Simulation summary

formula	space group	case	functional	remark	result	expt.
monoclinic KNa2PO3S	Cm, #8	(001)-plane biaxial strain: -1%	r2SCAN	-	lattice constant a 7.595 Å; lattice constant b 7.824 Å; lattice constant c 5.496 Å; density 2.515 g/cm³; mean distance to the nearest neighbour 1.948 Å; shortest distance from O to its first shell of neighbours 1.534 Å	-
chalcopyrite CuAlS2	I-42d, #122	-	PBEsol	-	lattice constant a 5.258 Å; lattice constant c 10.46 Å; density 3.552 g/cm³; mean distance to the nearest neighbour 2.269 Å; shortest distance from Al to its first shell of neighbours 2.266 Å; longest distance from Al to its first shell of neighbours 2.266 Å	a = 5.323 Å, density = 3.47 g/cm³ (chalcopyrite)
trigonal Pt5S3Se5Te2	P3m1, #156	at a pressure of 2 GPa	r²SCAN+D3(BJ)	-	lattice constant a 3.727 Å; lattice constant c 25.00 Å; density 9.510 g/cm³; mean distance to the nearest neighbour 2.498 Å; shortest distance from S to its first shell of neighbours 2.438 Å; longest distance from S to its first shell of neighbours 2.440 Å	-
rhombohedral PbWF6	R-3, #148	-	PBEsol	doubtful	lattice constant a 5.515 Å; lattice constant c 16.24 Å	-